Calculated properties

cubic EuZr3O4F6 [Fm-3m, cubic] was studied in PBE+U, where its volume equals 12.0 Å³/atom.

hexagonal Pd2Pt2GeSi [P-6m2, hexagonal] was studied in PBEsol, where its volume equals 14.4 Å³/atom.

hexagonal ordered W0.75Mo0.25Se2 [P-6m2, hexagonal] (biaxial ε∥ = +0.5%, (0001) plane) was studied in PBE+D3(BJ), where its volume equals 20.0 Å³/atom.

Within PET-MAD-S 1.6 (machine-learned potential), Ga2Al2SbAs3 [Fmm2] (at 2 GPa) is found to have a volume of 23.6 Å³/atom.

monoclinic MnFe5Sn2Ge2 [Cm, monoclinic] ([100] axis strained uniaxially by +3%) was studied in PBE, where its volume equals 15.1 Å³/atom.

Within LDA, Sn3HfTi2O9 [Cmmm] (at 2 GPa) is found to have a volume of 12.2 Å³/atom.

Within PBE, rocksalt titanium nitride (biaxial ε∥ = +1%, (001) plane) is found to have a volume of 9.8 Å³/atom. As measured, unstrained TiN (Fm-3m) has a volume of 9.51 Å³/atom (diffraction).

monoclinic HfPtS2Se2 [Pm, monoclinic] was studied in LDA, where its volume equals 20.3 Å³/atom.